DFT results

According to r2SCAN, CuAuCaGe2(100) surface (space group I-4m2) (8.5 Å film) has a ⟨dNN⟩ of 2.578 Å, a slab thickness between the outermost nuclei of 7.422 Å and a minimum interatomic distance of 2.423 Å. At the vdW-DF-C09 level, a two-dimensional (2D) nanosheet of PtSn2Hf2Se10 shows an E_vac − E_CBM of 5.07 eV. At the r2SCAN level, Ni3Fe5 (space group Cmmm) (remark: doubtful: it relaxed to a cell whose proportions differ from the given one's by over 8%) shows a density of electronic states g(E) within roughly 0.4 eV on either side of the Fermi level of 0.683 states/eV per atom, a spin polarization near the Fermi level of -59.88 % and a largest atomic spin magnetic moment of 2.965 μ_B. According to r2SCAN, Si_Co^{×} in Co4ZrHf2Si4 (space group Immm) (33-atom cell) has a density of electronic states g(E) within roughly 0.4 eV on either side of the Fermi level of 0.508 states/eV per atom. According to HSE06, Se_As (next to 1 As and 5 In) in GaInAs2 (space group Amm2) (1 in 24) (remark: doubtful: the cells may differ in a second way, such as a distortion that only some of them made, so their differences needn't come from the stated change) has an energy of substitution of -0.71 eV. At the B1WC level, Zn_Ga^{×} (next to 2 N) in Ga2Zn3Si3N8 (space group Cmm2) (32-atom cell) shows a calculated HOMO-LUMO energy gap ΔEHL of 0.000 eV. According to r2SCAN, PtNiTa5Ti (space group Pmm2) has a transverse wave speed cT in a polycrystalline solid of 2.686 km/s and an elastic Debye temperature θD of 350.1 K. At the HSE06 level, Mg2KCsSb2 (space group P4mm) shows a calculated maximum gap around the Fermi energy of 1.607 eV and a calculated HOMO-LUMO energy gap ΔEHL of 1.607 eV. According to r2SCAN, Pb_Pt in Ni7PtCo2Fe2 (space group P4/mmm) (1 in 4) has an energy of substitution of 1.24 eV. At the r2SCAN level, Sn8Cu2Au3Pd (space group Pm) shows a mean atomic volume of 22.2 Å³ per atom. According to HSE06, Sb_Ge in Cs2GeP2 (space group Ibam) (1 in 6) has a calculated maximum gap around the Fermi energy of 0.939 eV, a calculated HOMO-LUMO energy gap ΔEHL of 0.575 eV, a net spin magnetisation per cell of 1 μ_B and a largest atomic spin magnetic moment of 0.112 μ_B. According to r2SCAN, Si_Al (next to 2 As and 2 P) in Al4Ga3P2As5 (space group I-4m2) (1 in 8) has an energy of substitution of 2.14 eV. At the LDA level, Co5Ge3 (space group P6_3/mcm) shows a net spin moment of 0.34 Bohr magnetons per atom. At the optB88-vdW level, InIr3B (space group Pm-3m) shows a density of electronic states g(E) within roughly 0.4 eV on either side of the Fermi level of 0.410 states/eV per atom. According to r2SCAN, the (001) surface of monoclinic wolframite-type CuWO4 (space group P2/c) (10.0 Å film) (remark: not the ground state) has a largest atomic spin magnetic moment of 0.684 μ_B. According to PBEsol, Va_Mo^{×} in MoFr2Cl6 (space group Fm-3m) (36-atom cell) has a density of electronic states g(E) within roughly 0.4 eV on either side of the Fermi level of 0.759 states/eV per atom, a spin polarization near the Fermi level of 36.45 %, a net spin magnetisation per cell of 2.015 μ_B and a largest atomic spin magnetic moment of 0.561 μ_B. According to PBEsol, NaSbSeS (space group P2/m) has a ΔEf of -0.65 eV/atom. According to MGGAC, MgO (space group Fm-3m) has a calculated maximum gap around the Fermi energy of 6.221 eV and a calculated HOMO-LUMO energy gap ΔEHL of 6.221 eV. When it is measured, the band gap is 7.83 eV (rock salt). According to r2SCAN, Fe_V^{×} in GaFeV3Se8 (space group R3m) (26-atom cell) (remark: doubtful: the cells may differ in a second way, such as a distortion that only some of them made, so their differences needn't come from the stated change) has a max. displacement of host atoms of 0.309 Å. According to HSEsol, PtCo3(100) surface (space group I4/mmm) (9.0 Å film) (remark: doubtful: the cells may be in different spin or electronic states, so their differences needn't come from the stated change) has a net spin moment of 1.64 Bohr magnetons per atom. At the HISS level, Rb4FrH5(100) surface (space group Immm) (4.2 Å film) shows an E_vac − E_CBM of 0.75 eV. At the HSE06 level, RbGeSbBr6(11-20) surface (space group P312) (7.2 Å film) shows a calculated lowest direct bandgap of 3.436 eV. At the r2SCAN level, Zn5Ag5Ca2 (space group Pmmm) shows a density of electronic states g(E) within roughly 0.4 eV on either side of the Fermi level of 0.411 states/eV per atom. According to r2SCAN, Ge_Sn in SnSi6C (space group P3m1) (1 in 4) (remark: doubtful) has a density of electronic states g(E) within roughly 0.4 eV on either side of the Fermi level of 0.104 states/eV per atom.